Simulation summary

When TlCdInI5Br in P1 is calculated with optB88-vdW, the V/N is 40 Å3/atom.

When Cs2PdClBr3 in Amm2 is calculated with r²SCAN (remark: doubtful), the electron effective mass is 1.22 m₀.

We ran HISS on CaCuAs in P6_3/mmc and found that its theoretical smallest valence-to-conduction band gap at the same k-point is 1.596 eV.

When Li2PdGa in F-43m is calculated with r²SCAN, the theoretical density is 5.707 g/cm³, the mean nearest-neighbour (NN) spacing is 2.619 angstrom, the unit-cell parameter a is 6.047 angstrom and the average Pd-site bond length (8 nearest neighbors) is 2.619 angstrom.

We ran HSE06 on Zn3Al in I4/mmm (remark: without LO-TO splitting) and found that its highest-frequency Γ mode without LO–TO splitting is 224 1/cm.

When MgRu2Ge2 in I4/mmm is calculated with N12, the enthalpy of formation is -0.3 eV/atom.

We ran GGA-PBEsol on Ir3Ni in P-6m2 and found that its DOS within ~0.2 eV of E_F is 1.365 states/eV per atom, its ⟨v_F⟩ is 3.429 10⁵ m/s, its direction-averaged Drude plasma frequency is 6.786 eV, its in-plane Drude plasma frequency is 6.928 eV, its unscreened plasma frequency along c is 6.493 eV and its ρ × λ (directional average) is 5.142 10⁻¹⁶ Ω m².

We ran HISS on SrCaF4 in I41/amd and found that its theoretical smallest valence-to-conduction band gap at the same k-point is 10.30 eV.

When Sn4SiGe3 in Pmm2 (sheared by +2.25% between the [001] and [100] axes) is calculated with PET-MAD-S 1.6 (machine-learned potential), the elastic strain energy is 1.297 meV/atom and the shear stress σ_s is 0.706 GPa.

When LuInGa2N4 in P3m1 is calculated with WC, the theoretical band gap is 0.9 eV.

When α-alane (aluminium hydride) is calculated with PET-OMAD-S (machine-learned potential), the V/N is 8 Å3/atom. Experimentally, AlH3 (Pnnm) has a volume of 9.52 Å³/atom (293 K, diffraction).

We ran MS0 on FrScSe2 in R-3m and found that its V/N is 30 Å3/atom.